compound; space group; system; measured; method; remark; result
NbW3Se8; Pmm2; -; -; DFT-r2SCAN; doubtful: it includes the strain energy of another functional's geometry; E_f -0.7 eV per atom
ZrW; Cmmm; with the lattice vectors of ZrTa; -; MACE-MPA-0 (machine-learned potential); doubtful: it relaxed to a cell whose proportions differ from the given one's by over 8%; "G_VRH 46.35 GPa; isotropic Young's modulus in the Voigt–Reuss–Hill (VRH) scheme 125.0 GPa; Poisson's ratio (Voigt–Reuss–Hill average) 0.348; aggregate compressional wave velocity V_P 4.209 km s⁻¹; transverse sound velocity v_t of the polycrystalline aggregate 2.030 km s⁻¹; elastic Debye temperature θ_D 249.0 K"
TaSbO5; I4mm; -; -; revTPSS; -; m_e* 0.95 m_0
EuNd2FeGe2; Pnma; -; -; PBE+U; -; mean atomic volume 26 Å3/atom
MoSSe; P-6m2; biaxially strained by +2% in the (0001) plane; MoSSe (Janus 2H-type monolayer, P3m1): highest zone-centre phonon = 444 cm⁻¹ (monolayer, 10 K, Raman); MACE-MPA-0+D3(BJ) (machine-learned potential); without LO-TO splitting; top zone-centre optical mode 451 cm^-1
BaSO4; Cmcm; -; -; HSE06@PBE; -; theoretical band gap E_g 7.5 eV
ideal β-cristobalite GeO2; -; biaxially strained by +1% in the (110) plane; unstrained GeO2 (amorphous): density = 3600 kg/m³; DFT-PBEsol; -; "theoretical density 2.674 g/cm^3; average nearest-neighbor distance ⟨d_NN⟩ 1.740 Å; shortest Ge–neighbor distance in the first coordination shell 1.738 Å; maximum first-shell bond length around germanium 1.744 Å; out-of-plane strain normal to (110) -1.044 %"
wolframite-type ZnWO4; -; under uniaxial strain of +0.75% in the [100] direction; -; HSE06@PBE; -; theoretical band gap E_g 4.8 eV
Hf2ZrWN4; P2/m; -; -; PET-OMat-S (machine-learned potential); without LO-TO splitting; top zone-centre optical mode 556 cm^-1
Sr3Tc2O8; R-3m; -; -; DFT-PBEsol; -; E_f -2.1 eV per atom
zinc blende SiGe; -; -; -; GW (G0W0@PBE); -; theoretical min. direct gap 2.122 eV
Zr6TiTe2; P-62m; -; -; SevenNet-0 (machine-learned potential); -; E_f -0.4 eV per atom
Cd4Hg2SSe5; P3m1; under uniaxial strain of +1% in the [0001] direction; -; Stillinger-Weber (force field); -; mean atomic volume 27 Å3/atom
GaAl2N3; P3m1; -0.5% biaxial strain in the (0001) plane; -; DFT-PBEsol; -; "a 3.120 Å; cell length c 15.21 Å; theoretical density 4.292 g/cm^3; average nearest-neighbor distance ⟨d_NN⟩ 1.902 Å; shortest Al–neighbor distance in the first coordination shell 1.894 Å; maximum first-shell bond length around aluminum 1.899 Å"
YScSi2O7; C2; biaxially strained by +1.6% in the (100) plane; -; DFT-PBEsol; -; m_e* 1.99 m_0
Al2SeS; R3m; pressure: 1.5 GPa; -; DFT-HSE06; -; theoretical band gap E_g 1.8 eV
CaGa2As2; R-3m; under uniaxial strain of -2% in the [11-20] direction; -; DFT-PBE; -; "ΔE vs. the undeformed cell 2.995 meV/atom; uniaxial stress (tension positive) -1.948 GPa"
Ba2GaFeO4F2; I4/mmm; -; -; DFT (LDA); -; mean atomic volume 12 Å3/atom
CuAu-type CuInSe2; -; pressure: 1 GPa; CuInSe2 (chalcopyrite, I-42d) at ambient pressure: band gap = 1.04 eV (300 K); HSEsol; -; theoretical min. direct gap 0.631 eV
Cs2PbO3; Cmcm; -; -; DFT-HSE06; -; theoretical min. direct gap 2.979 eV
ZrNF; F-43m; -; -; PET-MAD-S 1.6 (machine-learned potential); -; mean atomic volume 12 Å3/atom
AgInO2; R-3m; -; volume = 14.63 Å³/atom (diffraction); DFT-PBE; -; mean atomic volume 14 Å3/atom
Pb3SnS4; Cmmm; -; -; DFT-PBEsol; -; mean atomic volume 25 Å3/atom
Hf3S4Se2; -; atomically thin sheet; -; DFT-PBE; -; conduction band minimum below the vacuum level 5.0 eV